Computed values

DFT-PBEsol run on MgAgSb (magnesium silver antimonide) [F-43m] finished: highest Γ-point phonon frequency of the simulation cell = 196.8 cm^-1, νH = 0.367, polycrystalline P-wave velocity = 3.875 km s⁻¹, transverse acoustic velocity vT in polycrystalline form = 1.774 km s⁻¹, Debye temperature (elastic) = 210.6 K; vs observed: MgAgSb (I-4c2): transverse speed of sound 1.715 km/s; MgAgSb (phase not stated): longitudinal speed of sound 3708 m/s, or 3.708 km/s (polycrystal)
DFT-HSE06 run on Pt2AgZn [P4/mmm] finished: calculated energy gap = 0.00 eV
SG4 run on Y2Si2CN6 [Immm] (remark: doubtful) finished: orientationally averaged electronic relative permittivity εr,∞ = 5.553, orientationally averaged refractive index in the long-wavelength limit = 2.356
DFT-HSE06 run on LuCuO2 [R-3m], biaxially strained by +1% in the (10-10) plane finished: calculated minimum vertical band gap = 4.114 eV, E_strained − E_unstrained = 2.580 meV atom⁻¹, average in-plane stress (tensile positive) = 2.781 GPa
WC run on Pb2CdSnTe4 [R3m], uniaxial strain ∥ [0001]: +2% finished: calculated minimum vertical band gap = 0.680 eV
DFT-HSE06 run on β-brass (ZnCu) [Pm-3m] finished: density of states within about 0.4 eV of the Fermi energy = 0.235 states/eV per atom, highest Γ-point phonon frequency of the simulation cell = 215.2 cm^-1
DD-r2SCANH run on MgHfO3 (magnesium hafnate) [Cmcm] finished: calculated minimum vertical band gap = 6.462 eV
DFT-HSE06 run on TaNbGe [Fmmm], uniaxial strain ∥ [001]: +2% (remark: without LO-TO splitting) finished: highest-frequency Γ mode without LO–TO splitting = 307 cm^-1